DFT results

Compound	Space group	Case	Theory	Remark	Mean atomic volume [Å3/atom]	experiment
Be4OS3	P-43m, cubic	-	r²SCAN	-	12.2	-
Heusler ScCu2In	Fm-3m	-	CHGNet 0.3.0 (machine-learned potential)	-	16.3	volume 16.09 Å³/atom (diffraction)
PdSi2	Pnnm	-	GGA-PBEsol	-	15.5	-
Nb3Ni2PdTi6	Cmmm, orthorhombic	-	r²SCAN	-	15.7	-
SeTi3	R-3c, rhombohedral	-	PBEsol+U	-	19.3	-
Fe2MgO3	C2/m, monoclinic	-	GGA-PBEsol	not the ground state	9.4	-
NiB	Cmcm	-	vdW-DF-cx	-	8.0	volume 8.02 Å³/atom (diffraction)
Ge2InNbO8	I-4m2, tetragonal	-	GGA-PBEsol	-	11.4	-
Cu3TaSe2Te2	Cmm2	-	PET-OMAD-S (machine-learned potential)	-	23.6	-
C3Ge5	Cm, monoclinic	ε_biax = +1% in the (001) plane	GGA-PBEsol	-	14.4	-
GeLi2SSe2	Cmc21, orthorhombic	-	PBEsol+D3	-	21.8	-
Hf2PdSi2	Immm, orthorhombic	under 1.5 GPa	GGA-PBEsol	-	16.1	-
BGa2InN3P	Cm, monoclinic	-	GGA-PBEsol	-	12.5	-
BaBi2Hf	R-3m, rhombohedral	ε_biax = -2% in the (0001) plane	GGA-PBEsol	-	32.1	-
PbSe4Zn3	P-43m, cubic	-	TM	-	26.1	-
Ir	Cmcm, orthorhombic	-	SevenNet-0 (machine-learned potential)	-	14.6	Ir (Fm-3m): volume 14.15 Å³/atom (diffraction)
orthorhombic CaO3Zr	Pnma, orthorhombic	-	rigid-ion Morse (force field)	-	12.9	volume 12.87 Å³/atom (diffraction)
AuNiSr4	P4/mmm, tetragonal	-	rev-vdW-DF2	-	34.4	-
InSnO3	P-31m	-	HSE06+D3(BJ)	-	16.7	-
Hf3Pb	Pm-3m, cubic	-	revTPSS	-	21.6	-
Al3PdTi2	R-3m, rhombohedral	-	r2SCAN+D3(BJ)	-	15.5	-
Si2Y	C2/m, monoclinic	-	r2SCAN+SOC	-	22.0	Si2Y (P6/mmm): volume 17.53 Å³/atom (diffraction)
LuNaO2	P63/mmc, hexagonal	under 2 GPa	rev-vdW-DF2	-	13.0	-
GeMg2Se6Ti	R3, rhombohedral	-	HSE	-	22.4	-